DFT results

ordered Sn0.25Ge0.75Se2 (P-4); r2SCAN50; calculated band gap: 4.6 eV
SnTiO3 (P21/m), -2.4% biaxial strain in the (010) plane; hybrid DFT (HSE06); calculated direct band gap: 3.101 eV
Mo3Rh2Ni (P-6m2); SevenNet-0 (machine-learned potential) (remark: without LO-TO splitting); highest optical phonon frequency at Γ: 251 1/cm
SrCaYAgSe4 (P2/m), -1.6% (001) biaxial strain; PBE0; calculated band gap: 2.4 eV
BaGe2I6 (R-3m); DFT (r2SCAN); hole effective mass (harmonic mean over directions): 1.629 m0
Cu3Au-type MnPt3, -1% (111) biaxial strain; hybrid DFT (HSE06); density of states within about 0.2 eV of the Fermi energy: 0.449 states/eV per atom; spin polarization around the Fermi energy: 18.60 %; maximum spin magnetic moment on a single atom: 4.248 μB [measured: unstrained MnPt3 (Pm-3m): ordered moment = 3.6 μB (for Mn)]
Cu2HgSiSTe2Se (Cm), +1.2% shear strain between [001] and [010]; hybrid DFT (HSE06); calculated direct band gap: 1.133 eV; E_strained − E_unstrained: 0.303 meV per atom; shearing stress: 0.329 GPa
ordered Ga0.6Al0.4N (Imm2); GW (G0W0@r2SCAN); calculated band gap: 4.2 eV [measured: Ga0.6Al0.4N (alloy, wurtzite, P63mc): band gap = 4.22 eV (film, 295 K, optical transmission)]
spinel Ni2GeO4, +2% (001) biaxial strain; DFT (PBEsol) (remark: without LO-TO splitting); highest optical phonon frequency at Γ: 652 1/cm
Zr2WV3 (R-3m); hybrid DFT (HSE06) (remark: without LO-TO splitting); highest optical phonon frequency at Γ: 268 1/cm
ordered Mg0.4Cd0.6S0.8Se0.2 (Imm2), +0.75% (001) biaxial strain; HSEsol; calculated band gap: 2.5 eV
In3Ge (I4/mmm); PET-OMat-S (machine-learned potential) (remark: doubtful: it relaxed to a cell whose proportions differ from the given one's by over 8%); formation energy per atom: 0.1 eV/atom
GeSi2 (P-3m1), -1.5% (0001) biaxial strain; WC; calculated band gap: 0.3 eV
ZnSc2Hf (P4/mmm), fixed MgSc2Hf cell; rVV10; density of states within about 0.2 eV of the Fermi energy: 1.215 states/eV per atom; mean Fermi velocity ⟨v_F⟩: 2.075 10⁵ m/s
ordered Pt4CuZn0.5Hg0.5 (I4/mmm); vdW-DF2; formation energy per atom: -0.1 eV/atom
ordered Sn0.5Si0.5O2 (I-4), +4.5% (001) biaxial strain; MACE-MPA-0 (machine-learned potential); cell volume per atom: 19 Å^3/atom